Simulation summary

| formula | symmetry | system | method | atomic volume [Å3/atom] | expt. |
|---|---|---|---|---|---|
| Mn₃Ir₃Ge₂B | P6̄2m | - | r²SCAN | 13.1 | - |
| CeRh₂B₂ | Fddd | - | r²SCAN | 14.8 | - |
| BiO2 | I41/a | - | r2SCAN+D4 | 14.1 | BiO2 (P21/m): volume 23.80 Å³/atom (298 K, diffraction) |
| BiZnO₂Cl | P4mm | - | r²SCAN | 17.9 | - |
| MgBeH4 | Ama2 | - | r²SCAN | 9.9 | - |
| Ag3Sb | Cmcm | - | PBEsol | 19.2 | Ag3Sb (Pmm2): volume 18.93 Å³/atom (diffraction) |
| Ac₆PtI₁₀ | P1̄ | - | r2SCAN+rVV10 | 45.6 | - |
| NaGaSi2O6 | C2/c | - | PBE | 10.9 | volume 10.40 Å³/atom (110 K, diffraction) |
| hexagonal BaVSe₃ | - | - | PBE | 25.4 | volume 24.87 Å³/atom (diffraction) |
| NaCl-type tin monosulfide | - | - | HSEsol | 23.5 | volume 24.39 Å³/atom (diffraction) |
| Cs₃Li₃As₂ | R3̄m | - | r2SCAN+rVV10 | 33.3 | - |
| Hg₆Ge₃Se₁₁ | P1 | - | r²SCAN | 28.6 | - |
| Pd₂CuZn | P4/mmm | no spin | r²SCAN | 13.5 | - |
| LuCuOTe | P4/nmm | - | r2SCAN+rVV10 | 17.7 | - |
| Co3H | P-3m1 | - | r²SCAN | 8.8 | - |
| Ca₂Ag₃Al₁₄ | R3m | - | r²SCAN | 18.2 | - |